Computed values

LDA run on ZnSe (space group P6_3/mmc, No. 194) finished: atomic volume = 18.3 A^3/atom; vs experimental value: ZnSe (F-43m): volume 22.76 Å³/atom (diffraction)
PBEsol run on sphalerite (ZnS) finished: C44 = 48.37 GPa, Poisson's ratio νH in the Hill approximation = 0.311, vL (polycrystal) = 5.461 km s⁻¹, shear sound speed (polycrystalline) = 2.859 km s⁻¹, elastic-constant Debye temperature TD = 355.9 K; vs experimental value: C44 46 GPa (cubic), Poisson's ratio 0.32 (polycrystal, 298 K, multispectral grade, vapor deposited), longitudinal speed of sound 5.398 km/s (295 K, Voigt-Reuss-Hill average of measured elastic constants), transverse speed of sound 2.776 km/s (295 K, Voigt-Reuss-Hill average of measured elastic constants), Debye temperature 339 K (calorimetric, low-temperature heat capacity)
r2SCAN run on HfWC (space group P3m1, No. 156) finished: C13 = 136.9 GPa, C33 = 494.4 GPa, C44 = 124.7 GPa, polarization-averaged intraband plasma energy = 1.508 eV, ωp (basal plane) = 1.498 eV, bare c-axis plasma frequency ωp,c = 1.526 eV
PBEsol on HSE06 bands with spin–orbit coupling run on ordered In0.5Al0.5N (space group P3m1, No. 156), (10-10) biaxial strain, ε = -3.6% finished: mean mobility of electrons over crystal directions at room temperature = 693.4 cm² V⁻¹ s⁻¹, μn (∥ strain plane, avg., 300 K) = 660.2 cm² V⁻¹ s⁻¹, electron drift mobility at room temperature, perpendicular to the strain plane = 759.8 cm² V⁻¹ s⁻¹, orientation-averaged mobility of holes at room temperature = 57.09 cm² V⁻¹ s⁻¹, average μh in the strain plane at room temperature = 70.20 cm² V⁻¹ s⁻¹, μh,⊥ (⊥ to strained plane, T = 300 K) = 30.88 cm² V⁻¹ s⁻¹
PBE run on K3LiI4 (space group Pm-3m) finished: directionally averaged hole effective mass (harmonic mean) = 1.024 mₑ, isotropic shear modulus μ (Hill approximation) = 6.27 GPa, Young's modulus E in the Hill approximation = 15.99 GPa, highest zone-center phonon frequency of the computed cell = 116.7 cm⁻¹, Poisson's ratio νH in the Hill approximation = 0.274, vL (polycrystal) = 2.555 km s⁻¹
PBEsol run on NaNCO (space group R3m, No. 160) finished: directionally averaged hole effective mass (harmonic mean) = 2.441 mₑ
PET-OMat-S+D3(BJ) (machine-learned potential) run on NiSi3P4 (space group I-42m, No. 121), (001) biaxial strain, ε = -1.5% finished: total energy per atom referenced to zero strain = 3.280 meV/atom, average in-plane normal stress (+ tensile, − compressive) = -2.101 GPa
PET-OMAD-S (machine-learned potential) run on α-quartz SiO2 (space group P3121), +2.4% biaxial strain in the (0001) plane, other dimensions held finished: total energy per atom referenced to zero strain = 3.797 meV/atom, average in-plane normal stress (+ tensile, − compressive) = 1.841 GPa
PBEsol run on InBNAs (space group R3m, No. 160), keeping the InBNP lattice (remark: without LO-TO splitting) finished: highest phonon wavenumber at q = 0 (without LO–TO splitting) = 1000 cm⁻¹
PET-OMAD-S (machine-learned potential) run on rock salt CaSe (space group Fm-3m, No. 225) finished: isotropic average of the lattice thermal conductivity tensor at room temperature = 14.66 W/(m·K), direction-averaged lattice contribution to the thermal conductivity at room temperature with every element isotopically pure = 15.81 W/(m·K)
r2SCAN run on Na2IF (space group P4/mmm) (remark: doubtful: it includes the strain energy of another functional's geometry) finished: ΔH_mix relative to NaI (Fm-3m) and NaF (Fm-3m) = 370.8 meV/atom
PBEsol run on alpha-MgH2 (space group P4_2/mnm, No. 136), uniaxial [110] strain of -0.5% finished: isotropic shear modulus μ (Hill approximation) = 32.76 GPa, Young's modulus E in the Hill approximation = 81.29 GPa, total energy per atom referenced to zero strain = 0.103 meV/atom, Poisson's ratio νH in the Hill approximation = 0.241, vL (polycrystal) = 8.108 km s⁻¹
LDA run on AuAg2In (space group P-3m1, No. 164) finished: atomic volume = 17.4 A^3/atom
PBEsol run on Nb2CIn MAX phase finished: density = 8.380 g cm⁻³, mean nearest-neighbour distance = 2.384 Å, a-axis length = 3.162 Å, unit-cell parameter c = 14.31 Å, mean distance between the indium site and the 12 closest atoms = 3.087 Å; vs experimental value: density 8.29 g/cm³ (X-ray diffraction), a = 3.17, c = 14.37 Å
PET-MAD-S 1.6+D3(BJ) (machine-learned potential) run on CaZn2P2 (space group P-3m1, No. 164), under 10 GPa pressure finished: atomic volume = 16.7 A^3/atom; vs experimental value: CaZn2P2 (P-3m1) at ambient pressure: volume 19.31 Å³/atom (diffraction)
PET-OMAD-S (machine-learned potential) run on ordered Hf0.5Zr0.5C (space group P4/mmm, No. 123) finished: incompressibility = 224 GPa
PBEsol run on CaZnC2O6 (space group R-3, No. 148) finished: elastic-constant Debye temperature TD = 514.1 K
PBEsol run on RuAgPt2 (space group P3m1, No. 156) finished: atomic volume = 15.0 A^3/atom
PET-OMat-S (machine-learned potential) run on TaSi2C3 (space group P3m1, No. 156) finished: formation energy per atom = -0.02 eV atom⁻¹
r2SCAN+D3(BJ) run on CdZn2S3 (space group P3m1, No. 156) finished: conduction-band effective mass = 0.18 mₑ
PET-OMAD-S+D3(BJ) (machine-learned potential) run on ordered Sc0.5Al0.5N (space group R-3m, No. 166), (0001) biaxial strain, ε = -0.8% finished: isotropic average of the lattice thermal conductivity tensor at room temperature = 31.69 W/(m·K), κL (⊥ c, 300 K) = 32.74 W/(m·K), lattice thermal conductivity κL along c at room temperature = 29.59 W/(m·K), direction-averaged lattice contribution to the thermal conductivity at room temperature with every element isotopically pure = 31.70 W/(m·K)
PBEsol run on rock-salt SnAs (space group Fm-3m) (remark: without LO-TO splitting) finished: highest phonon wavenumber at q = 0 (without LO–TO splitting) = 97 cm⁻¹
PET-OMAD-S (machine-learned potential) run on Cu3Al2InO6 (space group C2/m, No. 12) finished: incompressibility = 161 GPa
rev-vdW-DF2 run on Nb6InSn (space group Pm-3) finished: atomic volume = 18.9 A^3/atom